r2SCAN+rVV10 predicts that Sn$_{5}$SiC$_{4}$ in No. 160 (at 2 GPa) has an atomic volume of 16.7 Å^3/atom.
r2SCAN gives silver indium aluminum selenide (Ag$_{3}$InAl$_{2}$Se$_{6}$) in No. 82 (at 4 GPa) an atomic volume of 24.2 Å^3/atom.
r2SCAN predicts that Fe$_{2}$Al intermetallic in No. 164 has an atomic volume of 12.3 Å^3/atom.
PBEsol gives KNCO in No. 160 an atomic volume of 19.7 Å^3/atom.
GAM gives Ca8Co in Fm-3m (+0.75% uniaxial strain along [110]) an atomic volume of 37.8 Å^3/atom.
PET-MAD-S 1.6 (machine-learned potential) gives Pt$_{3}$AgAu intermetallic in No. 8 (ordered R3m structure) an atomic volume of 16.1 Å^3/atom.
PBEsol predicts that LaFe2Pb in P63/mmc has an atomic volume of 21.4 Å^3/atom.
PET-MAD-S 1.6 (machine-learned potential) predicts that ferroelectric orthorhombic ZrO$_{2}$ (-3% (010) biaxial strain) has an atomic volume of 10.9 Å^3/atom. In experiments on unstrained ZrO2 (Pca21), the volume is 11.28 Å³/atom (diffraction).
HSE06 gives mercury selenide (HgSe) in No. 154 (+0.8% [1$\bar{1}$00] uniaxial strain) an atomic volume of 29.5 Å^3/atom. Experiment gives unstrained HgSe (F-43m) a volume of 28.15 Å³/atom (diffraction).
MACE-MPA-0 (machine-learned potential) gives Sr$_{3}$AsClBr$_{2}$ in No. 123 (-1% (001) biaxial strain) an atomic volume of 34.2 Å^3/atom.
PBEsol predicts that SiSn in No. 186 has an atomic volume of 26.9 Å^3/atom.
PET-MAD-S 1.6 (machine-learned potential) predicts that zinc-blende InSb in F-43m (-1.6% biaxial strain in the (110) plane) has an atomic volume of 34.2 Å^3/atom. In the lab, unstrained InSb (F-43m) shows a volume of 33.85 Å³/atom (diffraction).